1. rock salt cesium fluoride (space group Fm-3m, #225): DFT-PBEsol (remark: of the electrons alone, at long wavelengths) real part of the refractive index 1.56, refractive index anisotropy (Δn) 0.000 [measured: refractive index = 1.478 (at 589.3 nm, immersion method)]
2. cassiterite (tin dioxide): HSEsol (remark: of the electrons alone, at long wavelengths) real part of the refractive index 1.97, refractive index anisotropy (Δn) 0.0917 [measured: refractive index = 2.04 (cassiterite, at 589 nm, mean over polarisations), size of the birefringence = 0.097 (cassiterite (rutile), at 589 nm)]
3. thenardite (sodium sulfate), on the r2SCAN structure: r2SCAN with independent particles and G0W0's gap, at long wavelengths real part of the refractive index 1.46, refractive index anisotropy (Δn) 0.0103 [measured: refractive index = 1.477 (at 589 nm, 293 K), size of the birefringence = 0.015 (thenardite, single crystal, at 589 nm)]
4. beta-silicon carbide: RPBE (remark: of the electrons alone, at long wavelengths) real part of the refractive index 2.65, refractive index anisotropy (Δn) 0.000 [measured: refractive index = 2.55 (3C); SiC (6-layer polytype, P63mc): size of the birefringence = 0.043 (at 589 nm, Thibault's sodium-light value)]
5. paratellurite (tellurium dioxide): revPBE (remark: of the electrons alone, at long wavelengths) real part of the refractive index 2.24, refractive index anisotropy (Δn) 0.129 [measured: refractive index = 2.26 (at 633 nm), size of the birefringence = 0.16 (paratellurite, single crystal, at 589 nm)]
6. fluorite cadmium fluoride (space group Fm-3m, #225): RPBE (remark: of the electrons alone, at long wavelengths) real part of the refractive index 1.68, refractive index anisotropy (Δn) 0.000 [measured: refractive index = 1.56 (at 589 nm, 298 K)]
7. scheelite calcium tungstate, on the r2SCAN structure: r2SCAN with independent particles and G0W0's gap, at long wavelengths real part of the refractive index 1.92, refractive index anisotropy (Δn) 0.0395 [measured: refractive index = 1.92 (scheelite, at 589 nm, mean index), size of the birefringence = 0.016 (scheelite, at 589 nm, natural)]
8. orthorhombic praseodymium scandate: DFT-r2SCAN (remark: of the electrons alone, at long wavelengths) real part of the refractive index 2.14, refractive index anisotropy (Δn) 0.0533 [measured: PrScO3 (Pnma): refractive index = 2.2 (film, ellipsometry at 400 nm)]
9. B1 sodium iodide, on the r2SCAN+rVV10 structure: r2SCAN+rVV10 with independent particles and HSE06's gap, at 589 nm real part of the refractive index 1.90, refractive index anisotropy (Δn) 0.000 [measured: refractive index = 1.85 (emission peak 415 nm)]
10. rock salt magnesium oxide, on the r2SCAN+rVV10 structure: DFT-r2SCAN (remark: of the electrons alone, at long wavelengths) real part of the refractive index 1.73, refractive index anisotropy (Δn) 0.000 [measured: refractive index = 1.735 (at 589 nm)]
11. rock salt lithium chloride (space group Fm-3m, #225), on the r2SCAN structure: DFT-HSE06 (remark: on the structure from r²SCAN, of the electrons alone, at long wavelengths) real part of the refractive index 1.68, refractive index anisotropy (Δn) 0.000 [measured: refractive index = 1.66 (rocksalt, single crystal)]
12. wurtzite beryllium oxide (space group P6_3mc, #186), on the r2SCAN structure: r2SCAN with independent particles and r2SCAN's gap, at 589 nm real part of the refractive index 1.72, refractive index anisotropy (Δn) 0.0150 [measured: refractive index = 1.719 (bromellite (wurtzite type), at 589 nm), size of the birefringence = 0.015 (bromellite, at 589 nm)]
13. rhombohedral KIO3 (space group R3m): HSE06+D3 (remark: of the electrons alone, at long wavelengths) real part of the refractive index 1.84, refractive index anisotropy (Δn) 0.145 [measured: KIO3 (monoclinic): refractive index = 1.828 (single crystal, at 589 nm, middle principal value)]
14. rock-salt RbI (space group Fm-3m), on the r2SCAN+rVV10 structure: DFT-PBEsol (remark: on the structure from r²SCAN+rVV10, of the electrons alone, at long wavelengths) real part of the refractive index 1.69, refractive index anisotropy (Δn) 0.000 [measured: refractive index = 1.65 (rocksalt, single crystal)]
15. X2-yttrium orthosilicate: B3LYP (remark: of the electrons alone, at long wavelengths) real part of the refractive index 1.77, refractive index anisotropy (Δn) 0.0203 [measured: refractive index = 1.8 (at 420 nm, at emission peak wavelength)]
16. diamond (carbon), on the r2SCAN structure: r2SCAN with independent particles and G0W0's gap, at 589 nm real part of the refractive index 2.28, refractive index anisotropy (Δn) 0.000 [measured: refractive index = 2.42 (diamond, visible light); C (graphite, P63/mmc): size of the birefringence = 0.5 (single crystal)]
17. monoclinic neodymium dititanate (space group P2_1, #4), on the r2SCAN+D4 structure: DFT-r2SCAN (remark: of the electrons alone, at long wavelengths) real part of the refractive index 2.26, refractive index anisotropy (Δn) 0.101
18. tetragonal strontium molybdate: RPBE (remark: of the electrons alone, at long wavelengths) real part of the refractive index 1.84, refractive index anisotropy (Δn) 0.00522 [measured: refractive index = 1.91 (at 589 nm)]
19. rock salt rubidium chloride: RPBE (remark: of the electrons alone, at long wavelengths) real part of the refractive index 1.46, refractive index anisotropy (Δn) 0.000 [measured: refractive index = 1.494 (at 589 nm)]
20. rutile ZnF2 (space group P42/mnm): DFT (LDA) (remark: of the electrons alone, at long wavelengths) real part of the refractive index 1.62, refractive index anisotropy (Δn) 0.0346 [measured: refractive index = 1.497 (rutile, single crystal)]
21. wolframite-type manganese molybdate, on the r2SCAN+rVV10 structure: DFT-HSE06 (remark: on the structure from r²SCAN+rVV10, of the electrons alone, at long wavelengths) real part of the refractive index 2.54, refractive index anisotropy (Δn) 0.291 [measured: MnMoO4 (C2/m): refractive index = 2.11 (mean index, strongly birefringent)]
22. zinc-blende InSb (space group F-43m): DFT-HSE06 (remark: of the electrons alone, at long wavelengths) real part of the refractive index 3.81, refractive index anisotropy (Δn) 0.000 [measured: refractive index = 4.03 (zincblende, at 2070 nm)]
23. B1 strontium selenide, on the r2SCAN+D4 structure: DFT-r2SCAN (remark: of the electrons alone, at long wavelengths) real part of the refractive index 2.17, refractive index anisotropy (Δn) 0.000 [measured: refractive index = 2.22 (at 589 nm)]
24. malayaite (SnCaSiO5): revPBE (remark: of the electrons alone, at long wavelengths) real part of the refractive index 1.86, refractive index anisotropy (Δn) 0.0523 [measured: refractive index = 1.784 (malayaite, at 589 nm, single value given for biaxial mineral)]